Calculated properties

hexagonal LiNa$_2$CuTe$_2$ [P-6m2], at the lattice parameters of LiNa$_2$CuSe$_2$ / DFT (PBEsol) / calculated E$_g$^dir: 1.402 eV
alpha-quartz silica, P = 8 GPa / HSEsol / calculated E$_g$^dir: 8.328 eV [experimental value: SiO2 (P42/mnm) at ambient pressure: optical gap 8.75 eV (single crystal, 290 K, optical absorption threshold)]
AlSb [F-43m], +1.5% biaxial strain in the (110) plane / mBJ / calculated E$_g$^dir: 1.662 eV [experimental value: unstrained AlSb (zincblende, F-43m): smallest direct gap 2.2 eV (300 K)]
rhombohedral LiBiTiSnO$_6$ [R3], ε_[11-20] = +2.25%, uniaxial / r2SCAN meta-GGA / calculated E$_g$^dir: 2.723 eV
SnGeO3 [C2/m], +0.75% biaxial strain in the (001) plane / vdW-DF-cx / calculated E$_g$^dir: 1.027 eV
indium monosulfide, two-dimensional crystal, uniaxial strain of -0.75% in the sheet plane, transverse to the shortest primitive vector / DFT-LDA / calculated E$_g$^dir: 1.967 eV
orthorhombic ordered Mg$_{0.2}$Cd$_{0.8}$Te [Imm2], biaxial ε$_∥$ = +3.6%, (010) plane / HSE06@PBE / calculated E$_g$^dir: 1.180 eV
AgAlAs2P2 [C2] / HSE06@PBE / calculated E$_g$^dir: 1.898 eV
wurtzite AlAs [P63mc], on the lattice of GaAs / PBEsol0 / calculated E$_g$^dir: 3.200 eV [experimental value: unstrained AlAs (zinc blende, F-43m): smallest direct gap 3.03 eV (300 K)]
monoclinic GeSiN$_2$O [Cm], -1.5% (001) biaxial strain, out-of-plane dimension fixed / HSE06@PBE / calculated E$_g$^dir: 5.384 eV
trigonal ordered MoS$_{1.5}$Te$_{0.5}$ [P3m1], +1% axial strain along [11-20] at fixed cross-section / HSE06 hybrid DFT / calculated E$_g$^dir: 1.077 eV
rhombohedral In$_2$GaAl$_2$P$_5$ [R3m], +3.6% axial strain along [1-100] at fixed cross-section / r2SCAN meta-GGA / calculated E$_g$^dir: 1.242 eV
CdZnSSe [Cm], +3% biaxial strain in the (010) plane / SCAN / calculated E$_g$^dir: 1.049 eV [experimental value: Cd0.5Zn0.5S0.5Se0.5 (wurtzite, P63mc): band gap 2.43 eV (film, 300 K, optical transmission)]
Bi$_2$Ga$_4$Se$_6$Te$_3$, two-dimensional crystal, at the lattice parameters of Bi$_2$Sb$_4$Se$_6$Te$_3$ / r2SCAN meta-GGA / calculated E$_g$^dir: 0.515 eV
hexagonal ordered GaSe$_{0.5}$S$_{0.5}$ [P-6m2], ε_[11-20] = -2.4%, uniaxial / r2SCAN+D3(BJ) / calculated E$_g$^dir: 1.683 eV
orthorhombic InAl$_2$As$_2$Sb [Imm2] / DFT (PBEsol) / calculated E$_g$^dir: 0.579 eV
rhombohedral Cd$_2$InGa$_3$O$_8$ [R-3m], biaxial ε$_∥$ = +1.2%, (0001) plane / HSE06@PBE / calculated E$_g$^dir: 2.924 eV
YScInN3 [Imm2] / DFT-LDA / calculated E$_g$^dir: 1.396 eV
KAlSiO4 [P31c], -3% biaxial strain in the (0001) plane / HSE06@PBE / calculated E$_g$^dir: 6.535 eV
half-Heusler TiCoAs, P = 5 GPa / r2SCAN+rVV10 / calculated E$_g$^dir: 2.319 eV
orthorhombic AgLaI$_4$ [Pmc2$_1$] / HSE06@PBE / calculated E$_g$^dir: 3.242 eV
tetragonal Ba$_2$SnTiO$_6$ [P4/mmm], ε_[100] = +3%, uniaxial / HSE06 hybrid DFT / calculated E$_g$^dir: 3.122 eV
trigonal Ge$_5$Si [P3m1] / HSE06 hybrid DFT / calculated E$_g$^dir: 0.948 eV
Sr2PbSnO6 [C2/m], +4.5% biaxial strain in the (001) plane, other dimensions held / HSE06@PBE / calculated E$_g$^dir: 1.414 eV